Simulation summary

With DD-r²SCANH, we obtain for LaH₂Br [R3̄m] a calculated E_g^dir of 4.256 eV. With HSE06, we obtain for BaTiS₄ [C2/c] (ε_biax = +2% in the (100) plane) a calculated E_g^dir of 2.402 eV. With HSE06, we obtain for wurtzite magnesium selenide (-2.25% strain along [112̄0], no Poisson relaxation) a calculated E_g^dir of 3.749 eV, a directionally averaged hole effective mass (harmonic mean) of 0.585 m0, a strain energy of 2.851 meV per atom and a uniaxial stress σ (positive in tension) of -1.742 GPa. Experiment gives unstrained MgSe (zincblende, F-43m) a band gap of 4.0 eV. With HSE06, we obtain for CdSnZn₂Te₄ [I4̄] a calculated E_g^dir of 1.850 eV. With HSEsol, we obtain for SrCuSeF [P4/nmm] a calculated E_g^dir of 2.537 eV and a directionally averaged hole effective mass (harmonic mean) of 0.653 m0. In the lab, SrCuSeF (P4/nmm) shows an optical gap of 2.8 eV (at an unstated temperature, by optical transmission, on a film). With HSE06, we obtain for Ti₂RuNiBi₂ [I4̄2d] a calculated E_g^dir of 0.855 eV, a Hill-averaged shear modulus G_H of 54.78 GPa, an E_VRH of 145.0 GPa, an elastic constant C11 of 220.3 GPa, an elastic constant C12 of 95.07 GPa and an elastic constant C13 of 96.15 GPa. Calculations on C₃FN [P2₁/m] (at a pressure of 3 GPa) with AM05 yield a calculated E_g^dir of 4.406 eV. Calculations on ordered BaYO₂I₀.₅Br₀.₅ [P4mm] with LAK yield a calculated E_g^dir of 3.210 eV. Calculations on LaYTa₂O₈ [C2] (+2% biaxial (001) strain at constant perpendicular cell length) with HSE06@PBE yield a calculated E_g^dir of 6.157 eV. Calculations on silver tantalate [C2/m] with HSE06 yield a calculated E_g^dir of 3.613 eV. With HSE06, we obtain for Cs₂PdH₆ [Fm3̄m] a calculated E_g^dir of 4.417 eV, a Hill-averaged shear modulus G_H of 5.47 GPa, an E_VRH of 14.30 GPa, an elastic constant C11 of 19.83 GPa, an elastic constant C12 of 8.52 GPa and an elastic constant C44 of 5.36 GPa. Calculations on ordered Rb₁.₅K₀.₅ZnPb [Pm] (ε_biax = -0.75% in the (001) plane) with HSE06 yield a calculated E_g^dir of 0.740 eV.